Within DFT-PBEsol, rhombohedral silver indium telluride (space group R3m, rhombohedral) (-2.4% biaxial strain in the (11-20) plane) is found to have a volume per atom of 26 Å^3/atom. When unstrained AgInTe2 (I-42d) is measured, the volume is 33.02 Å³/atom (diffraction). SnZn3Hf4O12 (space group Im-3) (+2.4% uniaxial strain along [110]) was studied in DFT-PBEsol, where its density equals 8.545 g/cc, its mean nearest-neighbor separation equals 2.079 Å, its shortest O–neighbor distance in the first coordination shell equals 1.993 Å, its distance from oxygen to the furthest atom in its first coordination sphere equals 2.093 Å and its mean ε_trans equals -0.764 %. Within DFT-r2SCAN, zinc-blende lead sulfide (remark: doubtful: the cell is unstable against strain in DFT) is found to have an elastic stiffness constant C11 of 39.96 GPa, an elastic stiffness constant C12 of 38.23 GPa and an elastic stiffness constant C44 of -7.97 GPa. Within PET-OMat-S (machine-learned potential), tetragonal SrMnBi₂ (space group P4/nmm, tetragonal) is found to have a volume per atom of 30 Å^3/atom. In the lab, SrMnBi2 (I4/mmm) shows a volume of 30.32 Å³/atom (diffraction). Within DFT-PBEsol, cubic K2SnBr6 (space group Fm-3m) (+0.8% biaxial strain in the (001) plane) is found to have an E_strained − E_unstrained of 0.160 meV/atom and an average of the two in-plane principal stresses (tension taken as positive) of 0.138 GPa. Within DFT-r2SCAN, orthorhombic CdZnAs₄ (space group F222, orthorhombic) is found to have an isotropic shear modulus μ (Hill approximation) of 26.81 GPa, an E_VRH of 68.04 GPa, a νH of 0.269, a longitudinal wave speed cL in a polycrystal of 3.872 km s⁻¹ and a transverse sound velocity vt of the polycrystalline aggregate of 2.178 km s⁻¹. Within MACE-MPA-0 (machine-learned potential), alpha-tungsten trioxide (space group P4/nmm, tetragonal) (-1.5% biaxial strain in the (100) plane, other dimensions held) is found to have an E_strained − E_unstrained of 7.918 meV/atom and an average of the two in-plane principal stresses (tension taken as positive) of -6.164 GPa. Within PET-MAD-S 1.6 (machine-learned potential), trigonal copper indium diselenide (space group P3m1, trigonal) (-1% biaxial strain in the (0001) plane) is found to have a volume per atom of 24 Å^3/atom. Experimentally, unstrained CuInSe2 (I-42d) has a volume of 24.24 Å³/atom (diffraction). Within AM05, LaTe (space group Pm-3m) is found to have an electronic DOS in a window of about ±0.2 eV centered on the Fermi energy of 1.036 states/eV per atom and an average Fermi velocity of 3.746 10⁵ m/s. Within DFT-PBE, SrCaHf2O6 (space group P4/mmm) (at 12 GPa) is found to have a unit cell dimension a of 5.705 Å, a unit-cell edge length c of 4.033 Å, a density of 7.346 g/cc, a mean nearest-neighbor separation of 2.183 Å, a shortest Hf–neighbor distance in the first coordination shell of 2.017 Å and a distance from hafnium to the furthest atom in its first coordination sphere of 2.017 Å. cubic Y₆AlGaC₂ (space group Fm3̄m, cubic) was studied in DFT-PBEsol, where its volume per atom equals 22 Å^3/atom. Within DFT-PBE, monoclinic InGa₂N₃ (space group Cm, monoclinic) is found to have a hole conductivity effective mass (directional harmonic mean) of 0.236 mₑ.